{"formula": "rhombohedral NaLiTa2O6", "sg": "R3", "xc": "GW (G₀W₀@PBE)", "computed VBM–CBM gap [eV]": 4.79}
{"formula": "Fe4GaS8", "sg": "F-43m", "xc": "PBE", "remark": "not the ground state", "density of states N(E) averaged over approximately E_F ± 0.4 eV [states/eV per atom]": 0.593, "spin polarization near the Fermi level [%]": -4.04, "largest single-site spin moment (m_max) [μB]": 1.669}
{"formula": "β-P4S5", "case": "+1.5% [001] uniaxial strain, lateral dimensions fixed", "xc": "rev-vdW-DF2", "remark": "doubtful", "directionally averaged hole effective mass (harmonic mean) [m0]": 1.635}
{"formula": "orthorhombic TiTaSi4", "sg": "F222", "case": "-1.6% strain applied along the [100] axis", "xc": "PBE", "lattice constant a [Å]": 4.740, "cell parameter along the b axis [Å]": 8.352, "lattice parameter c [Å]": 8.651, "mass per unit volume [g cm⁻³]": 6.616, "nearest-neighbor distance averaged over all atoms [Å]": 2.545, "distance from tantalum to the closest atom in its first coordination shell [Å]": 2.594}
{"formula": "tetragonal NaAgSe", "sg": "P4/nmm", "xc": "revPBE", "computed lowest direct bandgap [eV]": 0.232}
{"formula": "rhombohedral HgCdC2O6", "sg": "R-3", "xc": "PBE", "mass per unit volume [g cm⁻³]": 5.745, "nearest-neighbor distance averaged over all atoms [Å]": 1.515, "lattice constant a [Å]": 5.067, "lattice parameter c [Å]": 16.89, "average Cd-site bond length (6 nearest neighbors) [Å]": 2.332}
{"formula": "zinc blende HgSe", "sg": "F-43m", "case": "under biaxial strain of +2.4% in the (111) plane", "xc": "PBEsol", "lowest q = 0 optical phonon frequency ν_opt (minus sign if imaginary) [cm⁻¹]": 114.7}
{"formula": "monoclinic AgV3O2F6", "sg": "P2_1/c", "xc": "PBE+U", "largest single-site spin moment (m_max) [μB]": 1.950}
{"formula": "antifluorite Mg2Pb", "case": "lattice parameters set to Mg2Sn values", "measured": "unstrained Mg2Pb (Fm-3m): shear modulus = 28.3 GPa, Young's modulus = 68.2 GPa, C11 = 71.7 GPa, C12 = 22.1 GPa, C44 = 30.9 GPa, Poisson's ratio = 0.21", "xc": "PBEsol", "VRH shear modulus G [GPa]": 25.13, "Hill-averaged Young's modulus [GPa]": 63.92, "elastic stiffness constant C11 [GPa]": 75.64, "elastic stiffness constant C12 [GPa]": 32.25, "elastic stiffness constant C44 [GPa]": 27.72, "Poisson's ratio (Voigt–Reuss–Hill average)": 0.272}
{"formula": "orthorhombic InAl2PAs2", "sg": "Imm2", "xc": "PBE+D3(BJ)", "average volume per atom [Å3/atom]": 23.6}
{"formula": "tetragonal Zr2HfCN2", "sg": "I4/mmm", "xc": "PBEsol", "DOS at E_F [states/eV per atom]": 0.267}
{"formula": "In2AlAsSb2", "sg": "P3m1", "case": "-0.8% biaxial strain in the (0001) plane", "xc": "PBEsol", "remark": "doubtful", "density of states N(E) averaged over approximately E_F ± 0.2 eV [states/eV per atom]": 0.046}
{"formula": "MgCdZn2S4", "sg": "P3m1", "case": "+1.5% biaxial strain in the (0001) plane, other dimensions held", "xc": "r²SCAN", "effective mass of electrons [m0]": 0.20}
{"formula": "Li2TiSiO5", "sg": "P4/nmm", "xc": "PBEsol", "remark": "without LO-TO splitting", "ω_max(Γ) [cm⁻¹]": 987}
{"formula": "rhombohedral BiFeO3", "sg": "R3c", "measured": "volume = 12.40 Å³/atom (10 K, diffraction)", "xc": "rSCAN", "remark": "not the ground state", "average volume per atom [Å3/atom]": 12.6}
{"formula": "trigonal ordered W0.5Mo0.5Al5", "sg": "P312", "xc": "PBE", "density of states N(E) averaged over approximately E_F ± 0.4 eV [states/eV per atom]": 0.184}